First-principles data

[PBE] 2H-molybdenum ditelluride (space group P6₃/mmc): theoretical electronic band gap = 0.78 eV; vs lab value: band gap = 0.94 eV (room-temperature photoluminescence)
[WC] LaScSi (space group I4/mmm): theoretical electronic band gap = 0.00 eV
[PBE0@PBE] zircon (ZrSiO₄), (110) surface, 7.0 Å slab: theoretical electronic band gap = 6.95 eV; vs lab value: bulk ZrSiO4 (I41/amd): band gap = 7.1 eV (estimate from synchrotron-excited luminescence spectra)
[LDA] TaAsCl (space group R3m), 2D slab, 1 ML: theoretical electronic band gap = 0.00 eV
[r2SCAN] Sc₂Ge₂S₅ (space group P-3m1): theoretical electronic band gap = 1.11 eV
[HSE06] GeSb₂SeTe₃ (space group R3m), 2D slab, 1 ML: theoretical electronic band gap = 0.37 eV
[PBE] Mn3VIn2B4 (space group Cm): theoretical electronic band gap = 0.00 eV
[PBE] B₃N₂As (space group C2/m): theoretical electronic band gap = 0.00 eV
[LDA] Pt2Si (space group P-62m), (10-10) surface, 11.2 Å film: theoretical electronic band gap = 0.00 eV
[PBE+D4] orthorhombic indium monosulfide (space group Pnnm): theoretical electronic band gap = 0.92 eV; vs lab value: band gap = 1.9 eV (orthorhombic)
[PBEsol] zinc-blende ZnS (space group F-43m), (110) surface, 15.1 Å slab: theoretical electronic band gap = 2.29 eV; vs lab value: bulk ZnS (sphalerite, F-43m): band gap = 3.67 eV
[optB88-vdW] WMoSTe₃ (space group Imm2) (remark: doubtful: the gap is so narrow that the bands may be crossed or inverted): theoretical electronic band gap = 0.11 eV
[revPBE] LaAlTa₂O₈ (space group Cm): theoretical electronic band gap = 3.30 eV
[r2SCAN] SnGeBiSb₃Te₈ (space group Pm): theoretical electronic band gap = 0.00 eV
[LDA] ferrite (iron), (111) surface, 4.9 Å slab: theoretical electronic band gap = 0.00 eV; vs lab value: bulk Fe (Im-3m): band gap = 0 eV (a metal, no gap)
[HSE06] In₂Ga₃AlAs₃P₃ (space group Cm): theoretical electronic band gap = 1.60 eV
[HSE06@PBE] Na₄Ta₃SbO₁₂ (space group P-1): theoretical electronic band gap = 4.44 eV
[PBE] YInP₂ (space group R-3m), (11-20) surface, 4.0 Å slab: theoretical electronic band gap = 1.12 eV
[PBEsol] GaAl₄As₅ (space group Cm), (010) surface, 6.0 Å slab: theoretical electronic band gap = 0.21 eV
[rev-vdW-DF2] boron nitride (space group P-6m2): theoretical electronic band gap = 4.29 eV; vs lab value: optical gap = 6.04 eV (deep-UV cryogenic micro-photoluminescence of the exciton)
[r2SCAN] yttrium(III) oxide, (0001) surface slab, ~10 Å thick, outermost Y replaced by Ga: theoretical electronic band gap = 4.50 eV
[LDA] ScSbSe₂Te (space group R3m): theoretical electronic band gap = 0.94 eV
[GW (G₀W₀@PBE)] Mg3P2 (space group Pn-3m): theoretical electronic band gap = 1.70 eV; vs lab value: Mg3P2 (Ia-3): band gap = 1.6 eV (approximate value)
[PBE0@PBE] MgZnO2 (space group I41/amd), (001) surface, 8.5 Å film: theoretical electronic band gap = 3.85 eV; vs lab value: Mg0.5Zn0.5O (alloy): band gap = 4.5 eV (film, metastable solid solution)